[r2SCAN+rVV10] Pb6MoO6(BO3)2 (Cmcm): E_hull = 0.0 meV per atom, E_coh per atom = 5.24 eV atom⁻¹, crystallographic density Dx = 7.63 g/cm3, spin-orbit-corrected formation energy per atom = -1.759 eV atom⁻¹; vs experiment: Pb6MoO6(BO3)2 (phase not stated): density = 7.546 g/cm³ (X-ray density, X-ray structure determination)
[r2SCAN+rVV10] RbICl₂ (rubidium dichloroiodide) (No. 166): formation energy = -1.31 eV atom⁻¹; vs experiment: RbICl2 (Pnma): formation enthalpy = -491.3 kJ/mol (powder, reaction calorimetry with aqueous silver nitrate)
[r2SCAN meta-GGA] Mg₂Co₃Si (No. 194): CIE L* = 80, redness (a*) = 1, CIELAB b* = 5, CIE 1976 a,b chroma = 5
[r2SCAN meta-GGA] Ag2Bi2SeS3 (Imm2): atomic volume = 23.2 Å³ per atom